Calculated properties

At the PBEsol level, CdHgS2 (space group P3m1) (P3m1 order with 33% unlike pairs) shows a volume of 25.1 Å³ per atom.
At the PBEsol level, PbSnZnS3 (space group I4mm) shows a volume of 22.6 Å³ per atom.
According to SevenNet-0 (machine-learned potential), Ba2BiTaO6 (space group P4/mmm) has a volume of 16.3 Å³ per atom.
At the PBEsol level, Ti2PdNiSi4 (space group Pm) shows a volume of 13.8 Å³ per atom.
At the MACE-MPA-0 (machine-learned potential) level, Sr2LaTaAs4 (space group C2/m) shows a volume of 26.7 Å³ per atom.
According to PBE+D3(BJ), trigonal Hf2ZrSSe5 (space group P3m1) has a volume of 23.8 Å³ per atom.
At the optB88-vdW level, HfGeN2 (space group P4/mmm) shows a volume of 12.2 Å³ per atom.
Experimentally, unstrained Ti (P63/mmc) has a volume of 17.66 Å³/atom (diffraction). According to MEAM (force field), ω-Ti (biaxially strained by +3% in the (10-10) plane) has a volume of 18.1 Å³ per atom.
According to MACE-MPA-0 (machine-learned potential), W4MoC5 (space group Cm) (-2% uniaxial strain along [010]) has a volume of 10.1 Å³ per atom.
According to r2SCAN, hexagonal HfSiC2 (space group P6_3mc) has a volume of 13.1 Å³ per atom.
According to PBEsol, monoclinic V4GeSi7 (space group C2) has a volume of 12.7 Å³ per atom.
At the MACE-MPA-0 (machine-learned potential) level, tetragonal strontium copper oxide SrCu2O2 (space group I4_1/amd) (biaxially strained by -1.6% in the (001) plane) shows a volume of 14.8 Å³ per atom.
At the CHGNet 0.3.0 (machine-learned potential) level, orthorhombic scandium yttrium gallium arsenide Sc2YGaAs4 (space group Pmmm) (pressure: 5 GPa) shows a volume of 20.7 Å³ per atom.
According to CHGNet 0.3.0 (machine-learned potential), trigonal lanthanum iron aluminum oxide La3FeAl2O9 (space group P-3m1) has a volume of 11.5 Å³ per atom.
At the TPSS level, orthorhombic Pb5C4Ge (space group Imm2) shows a volume of 21.8 Å³ per atom.
According to PBEsol, KRbInLiCl6 (space group F-43m) has a volume of 25.4 Å³ per atom.